{"formula": "InGaSc2Al2N6", "sg": "Cm, #8", "xc": "WC", "remark": "doubtful: it includes the strain energy of another functional's geometry", "formation energy per atom [eV/atom]": -1.13}
{"formula": "Pt2GeSi", "sg": "Pmn21, #31", "case": "(100) face, t_film = 3.6 Å", "xc": "PET-OMat-S (machine-learned potential)", "surface energy per unit area [J m⁻²]": 0.83}
{"formula": "SnSb2S2Te2", "sg": "R-3m", "case": "(10-11) surface, 10.6 Å film", "xc": "r2SCAN meta-GGA", "mean NN distance [Å]": 2.697, "film thickness (nucleus to nucleus) [Å]": 11.31, "min. internuclear distance [Å]": 2.347}
{"formula": "SnSi3", "sg": "P1, #1", "case": "Al_Si center (site 9 of 9), on 1 of 18 sublattice sites", "xc": "r2SCAN meta-GGA", "remark": "doubtful: it includes the strain energy of another functional's geometry", "substitution energy [eV]": 0.34}
{"formula": "CdHgSSe", "sg": "Pmm2, #25", "case": "neutral Se_Hg center, 32-atom simulation cell, with respect to the elemental phases", "xc": "MACE-MPA-0 (machine-learned potential)", "defect formation energy [eV]": 1.49}
{"formula": "HfZrSnSe6", "sg": "Cm", "case": "sheet, 2 layers", "xc": "PBE+D3(BJ)", "mean NN distance [Å]": 2.660, "thickness excluding van der Waals radii [Å]": 9.489, "average layer spacing d_avg [Å]": 6.132}
{"formula": "L11 NiCu", "case": "(10-10) face, t_film = 4.2 Å", "xc": "DFT-LDA", "surface energy per unit area [J m⁻²]": 2.51}
{"formula": "TiNiSi", "sg": "P4/nmm, #129", "case": "(100) face, t_film = 7.2 Å", "xc": "DFT (PBE)", "near-Fermi-level density of states (DOS, window half-width ≈ 0.2 eV) [states/eV per atom]": 1.069}
{"formula": "α-Sn", "sg": "Fd-3m, #227", "case": "(111) face, H-passivated thin film, t = 18.8 Å", "xc": "DFT (PBEsol)", "theoretical bandgap energy [eV]": 0.00, "lab value": "bulk Sn (Fd-3m): band gap 0 eV (at an unstated temperature)"}
{"formula": "Co3Al", "sg": "Pm-3m", "case": "(111) surface, 4.1 Å film", "xc": "EAM (force field)", "surface energy per unit area [J m⁻²]": 1.63}
{"formula": "BaAg2TiSe4", "sg": "I222, #23", "xc": "PET-MAD-S 1.6 (machine-learned potential)", "incompressibility [GPa]": 36}
{"formula": "LaIrP", "sg": "I41md, #109", "case": "(110) face, t_film = 5.8 Å", "xc": "DFT (PBEsol)", "near-Fermi-level density of states (DOS, window half-width ≈ 0.2 eV) [states/eV per atom]": 0.484}
{"formula": "gamma-Y2Si2O7", "sg": "P21/c, #14", "xc": "r2SCAN meta-GGA", "min. internuclear distance [Å]": 1.624}
{"formula": "NaFeO2", "sg": "R-3m, #166", "case": "(11-20) face, t_film = 8.6 Å", "xc": "PET-OMat-S (machine-learned potential)", "surface energy per unit area [J m⁻²]": 1.11}
{"formula": "CdZnSSe", "sg": "Pmc21, #26", "case": "(010) face, t_film = 21.1 Å", "xc": "DFT-LDA", "remark": "doubtful: it includes the strain energy of another functional's geometry", "surface energy per unit area [J m⁻²]": 0.52}
{"formula": "2H-AlN", "case": "neutral Al_i center, 36-atom supercell", "xc": "r2SCAN meta-GGA", "remark": "doubtful", "total spin moment ms of the cell [μ_B]": 0.999}